First-principles data

With MACE-MPA-0 (machine-learned potential), we obtain for AlScAg2STe3 in P1 a Voigt–Reuss–Hill shear modulus of 10.00 GPa, a modulus of elasticity (Hill average) of 27.42 GPa, a Poisson's ratio (Voigt–Reuss–Hill average) of 0.371, a polycrystalline longitudinal sound velocity of 3.196 km s⁻¹, a speed of sound (shear waves, polycrystal) of 1.447 km s⁻¹ and a Debye temperature derived from elastic moduli of 155.4 K.
With MACE-MPA-0 (machine-learned potential), we obtain for PdWSi in Pnma (in the TiPdSi lattice) a Voigt–Reuss–Hill shear modulus of 39.30 GPa, a modulus of elasticity (Hill average) of 106.6 GPa, a Poisson's ratio (Voigt–Reuss–Hill average) of 0.356, a polycrystalline longitudinal sound velocity of 3.854 km s⁻¹, a speed of sound (shear waves, polycrystal) of 1.822 km s⁻¹ and a Debye temperature derived from elastic moduli of 248.1 K.
With MACE-MPA-0 (machine-learned potential), we obtain for AuCu3InDy in R3m a Voigt–Reuss–Hill shear modulus of 32.02 GPa, a modulus of elasticity (Hill average) of 86.77 GPa, a c11 of 150.9 GPa, a c12 of 72.48 GPa, a c13 of 77.65 GPa and a c33 of 138.7 GPa.
Calculations on Zr2BC in Cmcm (in the Zr2BN lattice) with PET-OMat-S (machine-learned potential) yield a Voigt–Reuss–Hill shear modulus of 130.1 GPa, a modulus of elasticity (Hill average) of 325.4 GPa, a Poisson's ratio (Voigt–Reuss–Hill average) of 0.251, a polycrystalline longitudinal sound velocity of 7.704 km s⁻¹, a speed of sound (shear waves, polycrystal) of 4.444 km s⁻¹ and a Debye temperature derived from elastic moduli of 625.7 K.
With DFT (PBEsol), we obtain for InBiCl6 in R-3 a Voigt–Reuss–Hill shear modulus of 14.23 GPa, a modulus of elasticity (Hill average) of 35.52 GPa, a c11 of 38.72 GPa, a c12 of 9.52 GPa and a c13 of 18.51 GPa.
Calculations on BaTiO3 in Pm-3m (at 12 GPa) with rigid-ion Morse (force field) yield a Voigt–Reuss–Hill shear modulus of 108.7 GPa, a modulus of elasticity (Hill average) of 279.4 GPa, a c11 of 309.4 GPa, a c12 of 171.1 GPa, a c44 of 147.1 GPa and a Poisson's ratio (Voigt–Reuss–Hill average) of 0.286. Measurements on BaTiO3 (P4mm) at ambient pressure find a shear modulus of 38 GPa (ceramic, 298 K, about 99% dense, ultrasonic) and a Poisson's ratio of 0.31 (polycrystal). Measurements on BaTiO3 (cubic, Pm-3m) at ambient pressure find a Young's modulus of 120 GPa (ceramic, above Tc), a C11 of 214 GPa, a C12 of 140 GPa and a C44 of 108 GPa (single crystal, paraelectric phase).
Calculations on Ti3VTe6 in R-3 with PET-OMat-S (machine-learned potential) yield a Voigt–Reuss–Hill shear modulus of 32.38 GPa, a modulus of elasticity (Hill average) of 76.17 GPa, a c11 of 77.73 GPa, a c12 of 14.42 GPa, a c13 of 27.32 GPa and a c33 of 59.71 GPa.
Calculations on AlIn5P4Sb2 in Pmm2 with PET-OMat-S (machine-learned potential) yield a Voigt–Reuss–Hill shear modulus of 27.54 GPa, a modulus of elasticity (Hill average) of 70.10 GPa, a Poisson's ratio (Voigt–Reuss–Hill average) of 0.273, a Vickers hardness HV from an empirical formula of 4.158 GPa, a polycrystalline longitudinal sound velocity of 4.327 km s⁻¹ and a speed of sound (shear waves, polycrystal) of 2.418 km s⁻¹.
With DFT (PBEsol), we obtain for Cs2NiBr5 in P4/mmm a Voigt–Reuss–Hill shear modulus of 8.06 GPa, a modulus of elasticity (Hill average) of 19.77 GPa, a maximum zone-centre phonon frequency ω_max of the modelled cell of 280.7 cm^-1, a maximum site-projected spin moment of 0.313 μB, a Poisson's ratio (Voigt–Reuss–Hill average) of 0.226 and a polycrystalline longitudinal sound velocity of 2.307 km s⁻¹.
With MACE-MPA-0 (machine-learned potential), we obtain for TaCrN2 in Cm a Voigt–Reuss–Hill shear modulus of 146.5 GPa, a modulus of elasticity (Hill average) of 370.0 GPa, a maximum zone-centre phonon frequency ω_max of the modelled cell of 561.2 cm^-1, a Poisson's ratio (Voigt–Reuss–Hill average) of 0.262, a polycrystalline longitudinal sound velocity of 6.407 km s⁻¹ and a speed of sound (shear waves, polycrystal) of 3.636 km s⁻¹.
Calculations on Bi2ZrHf3P2 in P3m1 with PET-OMat-S (machine-learned potential) yield a Voigt–Reuss–Hill shear modulus of 52.26 GPa, a modulus of elasticity (Hill average) of 135.4 GPa, a c11 of 155.5 GPa, a c12 of 82.21 GPa, a c13 of 85.72 GPa and a c33 of 179.3 GPa.
Calculations on TlCuTe2 in I-42d with PET-MAD-S 1.6 (machine-learned potential) yield a Voigt–Reuss–Hill shear modulus of 18.53 GPa, a modulus of elasticity (Hill average) of 48.93 GPa, a c11 of 59.48 GPa, a c12 of 38.22 GPa, a c13 of 38.53 GPa and a c33 of 59.10 GPa.
Calculations on Pt5Ge in Cmmm with PET-OMat-S (machine-learned potential) yield a Voigt–Reuss–Hill shear modulus of 29.07 GPa, a modulus of elasticity (Hill average) of 83.36 GPa, a Poisson's ratio (Voigt–Reuss–Hill average) of 0.434, a polycrystalline longitudinal sound velocity of 3.657 km s⁻¹, a speed of sound (shear waves, polycrystal) of 1.251 km s⁻¹ and a Debye temperature derived from elastic moduli of 169.4 K.
Calculations on AgNiCo3Nb in Cc with MACE-MPA-0 (machine-learned potential) yield a Voigt–Reuss–Hill shear modulus of 87.19 GPa, a modulus of elasticity (Hill average) of 228.7 GPa, a maximum zone-centre phonon frequency ω_max of the modelled cell of 304.8 cm^-1, a relative energy E_rel (reference: R3m ordering) of -0.077 meV per atom, a Poisson's ratio (Voigt–Reuss–Hill average) of 0.312 and a polycrystalline longitudinal sound velocity of 5.819 km s⁻¹.
With PET-OMat-S (machine-learned potential), we obtain for Fe2TeSeS2 in Pm a Voigt–Reuss–Hill shear modulus of 75.45 GPa, a modulus of elasticity (Hill average) of 187.0 GPa, a Poisson's ratio (Voigt–Reuss–Hill average) of 0.239, a polycrystalline longitudinal sound velocity of 5.886 km s⁻¹, a speed of sound (shear waves, polycrystal) of 3.447 km s⁻¹ and a Debye temperature derived from elastic moduli of 445.5 K.
Calculations on CuNiLa2Ge2 in P-6m2 with MACE-MPA-0 (machine-learned potential) yield a Voigt–Reuss–Hill shear modulus of 25.18 GPa, a modulus of elasticity (Hill average) of 67.02 GPa, a c11 of 110.6 GPa, a c12 of 58.49 GPa, a c13 of 46.05 GPa and a c33 of 82.21 GPa.
With PET-OMat-S (machine-learned potential), we obtain for AlBa6SbAs in P-6 a Voigt–Reuss–Hill shear modulus of 10.75 GPa, a modulus of elasticity (Hill average) of 27.64 GPa, a c11 of 35.07 GPa, a c12 of 20.64 GPa, a c13 of 12.58 GPa and a c33 of 33.17 GPa.
Calculations on FeCo5Cd2 in I4/mmm with MACE-MPA-0 (machine-learned potential) yield a Voigt–Reuss–Hill shear modulus of 58.83 GPa, a modulus of elasticity (Hill average) of 155.9 GPa, a c11 of 250.0 GPa, a c12 of 74.00 GPa, a c13 of 133.0 GPa and a c33 of 162.5 GPa.
With DFT (PBEsol), we obtain for Pd3W in Pm-3n (in the WNi3 lattice) a Voigt–Reuss–Hill shear modulus of 134.0 GPa, a modulus of elasticity (Hill average) of 378.3 GPa, a c11 of 1277 GPa, a c12 of 430.7 GPa, a c44 of 45.87 GPa and a Poisson's ratio (Voigt–Reuss–Hill average) of 0.411.
Calculations on Al2Fe9Ge in P-3m1 with MACE-MPA-0 (machine-learned potential) yield a Voigt–Reuss–Hill shear modulus of 54.99 GPa, a modulus of elasticity (Hill average) of 148.7 GPa, a c11 of 293.6 GPa, a c12 of 121.7 GPa, a c13 of 87.26 GPa and a c33 of 328.4 GPa.
With MACE-MPA-0 (machine-learned potential), we obtain for LaB2C in R-3m a Voigt–Reuss–Hill shear modulus of 81.64 GPa, a modulus of elasticity (Hill average) of 207.3 GPa, a c11 of 319.2 GPa, a c12 of 87.84 GPa, a c13 of 77.81 GPa and a c33 of 238.6 GPa.
Calculations on TiCu3 in Pm-3m with MACE-MPA-0 (machine-learned potential) yield a Voigt–Reuss–Hill shear modulus of 29.44 GPa, a modulus of elasticity (Hill average) of 81.20 GPa, a c11 of 126.7 GPa, a c12 of 104.8 GPa, a c44 of 55.51 GPa and a Poisson's ratio (Voigt–Reuss–Hill average) of 0.379.
With SevenNet-l3i5 (machine-learned potential), we obtain for Nb5Fe in C2/m a Voigt–Reuss–Hill shear modulus of 23.12 GPa, a modulus of elasticity (Hill average) of 66.49 GPa, a Poisson's ratio (Voigt–Reuss–Hill average) of 0.438, a polycrystalline longitudinal sound velocity of 5.006 km s⁻¹, a speed of sound (shear waves, polycrystal) of 1.665 km s⁻¹ and a Debye temperature derived from elastic moduli of 218.2 K.
With MACE-MPA-0 (machine-learned potential), we obtain for WNb10 in C2/m a Voigt–Reuss–Hill shear modulus of 31.17 GPa, a modulus of elasticity (Hill average) of 88.52 GPa, a Poisson's ratio (Voigt–Reuss–Hill average) of 0.420, a polycrystalline longitudinal sound velocity of 4.917 km s⁻¹, a speed of sound (shear waves, polycrystal) of 1.829 km s⁻¹ and a Debye temperature derived from elastic moduli of 235.7 K.